First-principles data

Within DFT-r2SCAN, lead on the indium site (site 2 of 3) in monoclinic In₃Al₄As₅Sb₂ [Cm, no. 8] (site fraction 1/9) is found to have an energy of substitution of 1.52 eV.
the monoclinic NiAuSn₃ (100) surface [P2₁/c, no. 14] (13.1 Å thick film) was studied in DFT-r2SCAN, where its vacuum work function equals 4.51 eV.
Within DFT-PBEsol, the monoclinic Pt₃Cu₄ (100) surface [C2/m, no. 12] (15.6 Å thick film) is found to have a N(E) within ~0.2 eV of EF of 0.664 states/eV per atom.
A (11-20) film of Sc4PdZnGa2 (about 9 Å thick ({110} on the underlying cubic axes), with In for the outermost Ga) was studied in DFT-HSE06, where its calculated bandgap equals 0.00 eV.
the monoclinic lanthanum niobate (010) surface [P2/c, no. 13] (11.3 Å thick film) was studied in DFT-HSE06, where its calculated bandgap equals 5.17 eV. Experiment gives LaNbO4 (C2/c) an optical gap of 4.35 eV (from a fit that allows for excitons, at an unstated temperature, by diffuse reflectance, on a powder).
Within DFT-r2SCAN, Zr2Ta2WC5 [C2/m] is found to have a unit cell dimension a of 10.62 Å, a lattice parameter b of 3.201 Å, a cell length c of 7.852 Å, a density of 11.26 g/cm3, a mean NN distance of 2.233 Å and an angle β between the conventional lattice vectors a and c of 119.5 °.
Within BEEF-vdW, chlorine on the selenium site (next to 1 Ge and 1 Sb) in triclinic GeSb₃Se₆ [P1, no. 1] (site fraction 1/18) (remark: doubtful: the cells may differ in a second way, such as a distortion that only some of them made, so their differences needn't come from the stated change) is found to have a N(E) within ~0.4 eV of EF of 0.444 states/eV per atom.
Silver on the strontium site (8-fold site) in β-strontium orthosilicate (site fraction 1/8) was studied in DFT-PBEsol, where its energy of substitution equals 7.53 eV.